Computed values

ordered ZnSe₀.₅S₀.₅ (P4̄m2) was studied in PBEsol, where its Hill-averaged shear modulus GH equals 31.47 GPa, its Young's modulus E in the Hill approximation equals 82.40 GPa, its Γ-point frequency of the computational cell's topmost phonon branch equals 301.5 1/cm, its energy relative to the composition-weighted average of ZnSe and ZnS in their F4̄3m forms equals 9.879 meV/atom, its Poisson's ratio (Voigt–Reuss–Hill average) equals 0.309 and its longitudinal sound velocity vl (polycrystalline) equals 4.858 km s⁻¹.
Within PBEsol, hexagonal LaCl₃ (P6₃/m) (-1.5% biaxial strain in the (0001) plane) is found to have a calculated lowest direct band-gap energy E_dir of 4.092 eV. Measurements on unstrained LaCl3 (P63/m) find a band gap of 7.0 eV.
gamma-TiAl (P4/mmm) (at 6 GPa) was studied in PBE, where its V/N equals 15.5 Å³ per atom.
fluorite-type PtGa₂ (Fm3̄m) (at 2 GPa) was studied in PBEsol, where its V/N equals 17.1 Å³ per atom. Experiment gives PtGa2 (Fm-3m) at ambient pressure a volume of 17.21 Å³/atom (diffraction).
Within PBEsol, MgTe (Fm-3m) (remark: without LO-TO splitting) is found to have a highest optical phonon frequency at Γ of 158 1/cm. Measurements on MgTe (phase not stated) find a zone-centre TO phonon of 235 cm⁻¹ (300 K, Raman spectroscopy).
MoTaW₂ (P4/mmm) was studied in PET-OMat-S (machine-learned potential) (remark: without LO-TO splitting), where its highest optical phonon frequency at Γ equals 226 1/cm.
Within revTPSS, GaAl₂BN₄ (I4̄2m) (+1.6% biaxial strain in the (100) plane) is found to have a calculated energy band gap of 2.96 eV.
RhCuAl₂ (Fm3̄m) was studied in PBE, where its calculated energy band gap equals 0.00 eV.
Within PBE, wurtzite AlAs (P6₃mc) is found to have a V/N of 23.6 Å³ per atom. Experimentally, AlAs (F-43m) has a volume of 22.67 Å³/atom (diffraction).
GaAlNP (Pmm2) was studied in PET-MAD-S 1.6 (machine-learned potential), where its V/N equals 15.1 Å³ per atom.
ordered Sc₀.₂₅In₀.₂₅Al₀.₅N (P4mm) was studied in PBEsol, where its V/N equals 10.3 Å³ per atom.
Within PET-OMAD-S (machine-learned potential), B2 YAu (Pm-3m) is found to have a V/N of 22.3 Å³ per atom. In experiments on it, the volume is 22.54 Å³/atom (diffraction).